rock-salt rubidium bromide, geometry: r2SCAN-rVV10 | DD-RSH-CAM with spin-orbit coupling | theoretical direct gap E_g^dir: 7.63 eV [observed: band gap = 7.2 eV]
chalcopyrite AgInS2 (I-42d), on the r2SCAN structure | r²SCANh | theoretical direct gap E_g^dir: 1.42 eV [observed: band gap = 1.9 eV (chalcopyrite, direct, at unspecified low temperature, electroreflectance)]
MgTe2O5 (Pbcn) | r²SCAN0 | theoretical direct gap E_g^dir: 4.35 eV
CsDyZnTe₃ (Cmcm, no. 63) | r²SCANh (remark: 4f levels left out) | theoretical direct gap E_g^dir: 2.27 eV [observed: band gap = 2.12 eV (approximate value)]
Sr2ZnSn2OS6 (P-421m), on the r2SCAN structure | G0W0@HSE06 | theoretical direct gap E_g^dir: 4.01 eV [observed: band gap = 3.52 eV (tetragonal)]
beta-K2SO4-type dibarium silicate, geometry: r2SCAN | evGW0 | theoretical direct gap E_g^dir: 7.78 eV
rhombohedral SbI3 (R-3), on the r2SCAN+rVV10 structure | DD-r²SCANH with spin-orbit coupling | theoretical direct gap E_g^dir: 2.56 eV [observed: band gap = 2.2 eV]
La4FeSb2Se10 (Pbcm), on the r2SCAN+rVV10 structure | hybrid DFT (HSE06) | theoretical direct gap E_g^dir: 1.74 eV
CsYCdSe₃ (Cmcm, no. 63) | hybrid DFT (HSE06) | theoretical direct gap E_g^dir: 3.10 eV [observed: optical gap = 2.54 eV (for light along the 11.1 Å axis, at an unstated temperature, by optical absorption, on a single crystal)]
orthorhombic SrPbO3 (Pnma), on the r2SCAN structure | HISS | theoretical direct gap E_g^dir: 1.70 eV [observed: band gap = 1.76 eV (optical)]
Na₂ZnSn₂S₆ (Fdd2, no. 43), geometry: r2SCAN-rVV10 | DD-RSH-CAM with spin-orbit coupling | theoretical direct gap E_g^dir: 3.68 eV [observed: band gap = 2.71 eV (orthorhombic)]
rhombohedral bismuth(III) iodide | hybrid DFT (HSE06) | theoretical direct gap E_g^dir: 3.29 eV [observed: smallest direct gap = 1.96 eV (single crystal, spectroscopic ellipsometry)]
KSbSe₂ (P1̄, no. 2), geometry: r2SCAN-rVV10 | HISS | theoretical direct gap E_g^dir: 2.35 eV
zinc-blende ZnTe | vdW-DF2 | theoretical direct gap E_g^dir: 0.41 eV [observed: band gap = 2.26 eV (cubic, 300 K)]
perovskite rubidium trifluoromanganate | PBE+U | theoretical direct gap E_g^dir: 4.46 eV
triclinic cupric tungstate, structure optimized with r2SCAN+U | G0W0@r²SCAN+U | theoretical direct gap E_g^dir: 3.67 eV
CsCl-type caesium bromide (Pm3̄m, no. 221), geometry: r2SCAN-rVV10 | QSGW | theoretical direct gap E_g^dir: 8.34 eV [observed: band gap = 7.3 eV (CsCl type, mostly low-temperature values)]
TbInO3 (P63cm) | DFT (r2SCAN) (remark: 4f levels left out) | theoretical direct gap E_g^dir: 2.79 eV
β-sodium disulphide | DFT (r2SCAN) | theoretical direct gap E_g^dir: 1.60 eV
spinel cadmium thiochromite (Fd3̄m, no. 227), geometry: r2SCAN | G0W0@HSE06 | theoretical direct gap E_g^dir: 2.61 eV
Ca₂Ta₂O₇ (calcium pyrotantalate) (C2, no. 5) | r²SCAN0 | theoretical direct gap E_g^dir: 6.19 eV
NaBH₄ (sodium tetrahydridoborate) (P4₂/nmc, no. 137) | r²SCANh | theoretical direct gap E_g^dir: 7.62 eV
Sc₃CrO₆ (R3̄, no. 148) | HSEsol | theoretical direct gap E_g^dir: 4.90 eV
NiTa₂O₆ (nickel tantalate) (P4₂/mnm, no. 136), structure optimized with r2SCAN+U | PBE0 | theoretical direct gap E_g^dir: 5.27 eV
rock-salt silver monofluoride, geometry: r2SCAN | mBJ | theoretical direct gap E_g^dir: 3.37 eV [observed: smallest direct gap = 4.63 eV (single crystal, direct transition at zone centre)]
Mn₇SiO₁₂ (I4₁/acd, no. 142) | r²SCAN+D3 (remark: D3 may have made this false) | theoretical direct gap E_g^dir: 0.45 eV
InVO₄ (indium orthovanadate) (Cmcm, no. 63), geometry: r2SCAN | r²SCAN0 | theoretical direct gap E_g^dir: 5.80 eV
monoclinic gallium sesquiselenide, geometry: r2SCAN | r²SCAN0 | theoretical direct gap E_g^dir: 3.03 eV [observed: band gap = 1.98 eV (β, 300 K, electrical)]
Ba3ThSe7 (Imm2) | r²SCAN0 | theoretical direct gap E_g^dir: 2.80 eV
yellow-phase caesium tin iodide, geometry: r2SCAN-rVV10 | r²SCAN0 | theoretical direct gap E_g^dir: 3.58 eV
KTP-type RTA | HSEsol | theoretical direct gap E_g^dir: 4.97 eV
K₂ReH₉ (potassium enneahydridorhenate) (P6̄2m, no. 189), geometry: r2SCAN | an optimally tuned hybrid with spin-orbit coupling | theoretical direct gap E_g^dir: 8.10 eV